Ba₂Au₃Si (Pmm2, orthorhombic); PBEsol; ΔH_f -0.63 eV per atom
FeGa₂Se₄ (P4̄2m, tetragonal); LDA (remark: not the ground state); magnetic moment 0.57 μB/atom
In2AlNAs2 (P3m1); PET-OMAD-S (machine-learned potential); G_VRH 29.89 GPa; Young's modulus (Voigt–Reuss–Hill average) 78.81 GPa; C11 113.5 GPa; C12 50.18 GPa; C13 45.75 GPa; C33 143.0 GPa
ordered Ga₀.₅Al₀.₅N (R3̄m, rhombohedral), +2.25% uniaxial strain along [0001], other dimensions held; r²SCAN; strain energy per atom 8.418 meV per atom; longitudinal stress in uniaxial tension (+) or compression (−) 13.80 GPa
Zr2Ti3Ir (R-3m); PBEsol; volume 17.8 Å3/atom
CaAl₂S₄ (I422, tetragonal); PBEsol; G_VRH 25.88 GPa; Young's modulus (Voigt–Reuss–Hill average) 64.90 GPa; C11 60.68 GPa; C12 31.46 GPa; C13 20.79 GPa
LaTi₂In₃ (P4/mmm, tetragonal), on the lattice of LaSc2In3; r²SCAN; magnetic moment 0.34 μB/atom
CuGe2P3 (Imm2), on the lattice of CuGe2As3; HSE06; electronic density of states near the Fermi level (within about 0.2 eV) 0.035 states/eV per atom
Nb₃RuCN₂ (Imm2, orthorhombic); LDA; calculated band gap 0.00 eV
CuCdAlS₃ (Cm, monoclinic), -1% biaxial strain in the (001) plane; HSE06; calculated band gap 1.94 eV
pyrite-type SiP₂ (Pa3̄, cubic); HSE06; volume 15.4 Å3/atom [expt.: volume = 15.28 Å³/atom (diffraction)]
Na₃TeF (Pm3̄m, cubic), at 6 GPa; r²SCAN; lowest ω_opt(Γ) (< 0 if imaginary) 141.7 1/cm; average high-frequency dielectric constant 3.718; mean long-wavelength refractive index 1.928; signed birefringence (n_ε − n_ω) 0.000
GaO (Imm2, orthorhombic), +1% uniaxial strain along [010]; LAK; volume 16.0 Å3/atom
ordered Sn₀.₁₂₅Ge₀.₂₅Si₀.₆₂₅ (P4̄2m, tetragonal), +1% uniaxial strain along [001]; PET-OMAD-S (machine-learned potential); volume 22.3 Å3/atom
Sr₂CaSe₃ (P3̄m1, trigonal); PBEsol; static k value 11.7
NbSe (P6̄m2, hexagonal); r²SCAN; electronic density of states near the Fermi level (within about 0.2 eV) 0.660 states/eV per atom; mean Fermi speed 5.092 10⁵ m/s
Sn₃Pt₂S₈Se₂ (P3m1, trigonal), -0.5% uniaxial strain along [11-20]; PET-OMat-S+D3(BJ) (machine-learned potential); volume 20.8 Å3/atom
β-NaFeO2-type MgSiN₂, +0.8% biaxial strain in the (001) plane; PET-OMAD-S (machine-learned potential); volume 10.8 Å3/atom
CsLi₂Sb (Fm3̄m, cubic); r²SCAN; m_e* 0.40 m_e
SnSi₆C (Pm, monoclinic), -1.5% biaxial strain in the (100) plane; WC; volume 17.9 Å3/atom
Cs₂KBr₃ (P3̄m1, trigonal); MS0; directionally averaged hole effective mass (harmonic mean) 1.881 m_e
Mg₂CoPtSb₂ (P4̄m2, tetragonal); PBEsol; electronic density of states near the Fermi level (within about 0.4 eV) 0.629 states/eV per atom; highest Γ-point phonon frequency of the simulation cell 294.9 1/cm
MnNi5 (P2/m); PBEsol; magnetic moment 0.97 μB/atom
PbZn3S4 (P-43m); PBEsol+D3(BJ); directionally averaged hole effective mass (harmonic mean) 0.785 m_e